Simulation summary

Crystal	Space group	Case	Theory	Remark	Result	observed
HfVO4	Pmn21	-	LDA	-	largest single-site spin moment (m<sub>max</sub>) 0.767 μB	-
MgO<sub>2</sub>Zn	R3m	at p = 4 GPa	GGA-PBEsol	-	static dielectric constant ε<sub>0</sub> 7.2	-
STeZn<sub>2</sub>	P3m1	biaxially strained by -0.75% in the (11-20) plane	LDA	without LO-TO splitting	highest optical phonon frequency at Γ 318 cm⁻¹	-
I<sub>2</sub>Te<sub>2</sub>Zr	-	two-dimensional crystal, keeping the ThTe<sub>2</sub>I<sub>2</sub> lattice	r²SCAN	-	computed smallest valence-to-conduction band gap at the same k-point 1.215 eV	-
B<sub>2</sub>NP	P-4m2	-	PW91	without LO-TO splitting	highest optical phonon frequency at Γ 911 cm⁻¹	-
AgInOSe	Pmm2	at p = 2 GPa	LDA	-	DOS within ~0.2 eV of E<sub>F</sub> 0.329 states/eV per atom	-
CsCl-type LiPd	Pm-3m	biaxially strained by +2% in the (001) plane	PET-OMAD-S (machine-learned potential)	-	atomic volume 12.9 Å³ per atom	unstrained LiPd (Pm-3m): volume 13.19 Å³/atom (diffraction)
HgSTeZn	R3m	-	Stillinger-Weber (force field)	-	lowest Γ-point phonon frequency excluding acoustic modes (imaginary reported as negative) 36.24 cm⁻¹	-
GePd<sub>2</sub>Pt<sub>2</sub>Si<sub>3</sub>	Pm	-	rev-vdW-DF2	-	computed band gap 0.00 eV	-
indium sulphide (In<sub>2</sub>S<sub>3</sub>)	R-3m	biaxially strained by +0.75% in the (0001) plane	r2SCAN+rVV10	without LO-TO splitting	highest optical phonon frequency at Γ 292 cm⁻¹	unstrained In2S3 (beta, I41/amd): highest zone-centre phonon 368 cm⁻¹ (300 K, Raman)
Dy<sub>2</sub>Eu<sub>3</sub>Rh<sub>3</sub>	P6<sub>3</sub>/mcm	-	PBE+U	-	lattice parameter a 8.440 Å; unit-cell edge length c 6.640 Å	-
Co<sub>3</sub>RuSi<sub>8</sub>	Cmmm	at p = 5 GPa	GFN1-xTB (tight binding)	-	atomic volume 14.0 Å³ per atom	-
H<sub>3</sub>LiNbO	P-1	-	SevenNet-l3i5 (machine-learned potential)	without LO-TO splitting	highest optical phonon frequency at Γ 1892 cm⁻¹	-
SSeZr	-	two-dimensional crystal, isotropic in-plane strain of +1%	r²SCAN	-	m<sub>e</sub>* 0.47 m₀	-
Zn2Pb2As3P	R3m	-	r²SCAN	-	heat of formation -0.08 eV/atom	-
Na2CoGeO4	Pmn21	spins ferromagnetic	GGA-PBEsol	-	net magnetic moment μ 0.38 μ_B/atom	-
tin(IV) sulfide (SnS<sub>2</sub>)	-	two-dimensional crystal	r²SCAN	-	electron affinity (EA) 5.58 eV	-
Al<sub>4</sub>AsP<sub>3</sub>	Amm2	biaxially strained by +2% in the (001) plane	LDA	-	m<sub>e</sub>* 0.34 m₀	-
Cd<sub>3</sub>Mg<sub>3</sub>S<sub>8</sub>Zn<sub>2</sub>	C2/m	at p = 3 GPa	GGA-PBE	-	m<sub>h</sub>* (harmonic average over directions) 0.535 m₀	-
MoO<sub>8</sub>P<sub>2</sub>	Pnnm	-	GGA-PBE	-	m<sub>e</sub>* 0.88 m₀	-
BrCl<sub>5</sub>CsIn<sub>2</sub>Rb	Imm2	-	PET-OMat-S+D3(BJ) (machine-learned potential)	without LO-TO splitting	highest optical phonon frequency at Γ 244 cm⁻¹	-
MgS	P63mc	+1.2% biaxial strain in the (0001) plane	LDA	-	strain energy per atom 1.920 meV per atom; mean in-plane normal stress in the tension-positive convention 1.167 GPa	-
fluorite-type PtSn<sub>2</sub>	-	-2.4% (001) biaxial strain, out-of-plane dimension fixed	GGA-PBEsol	-	DOS within ~0.2 eV of E<sub>F</sub> 0.322 states/eV per atom; ⟨v<sub>F</sub>⟩ 8.923 10⁵ m/s; mean in-plane normal stress in the tension-positive convention -6.440 GPa	-
lithium selenogallate (LiGaSe<sub>2</sub>)	Ibam	-	MACE-MPA-0 (machine-learned potential)	-	lowest Γ-point phonon frequency excluding acoustic modes (imaginary reported as negative) 67.85 cm⁻¹	-